When Pb₅Bi₁₇O₂₃(PO₄)₅ (Cm) is calculated with r²SCAN, the volume is 15.7 Å³ per atom. In the lab, it shows a volume of 15.43 Å³/atom (diffraction).
We ran r²SCAN on W₆AlGe (Pm3̄) and found that its states at Fermi level with spin-orbit coupling is 0.46 per eV per atom.
When HoRuGa₃ (Pm3̄m) is calculated with r²SCAN, the elastic constant (C11) is 185 GPa, the elastic constant (C12) is 94.0 GPa and the elastic constant (C44) is 85.8 GPa.
We ran r²SCAN+rVV10 on NaScAt₄ (P2/m) and found that its volume is 39.3 Å³ per atom.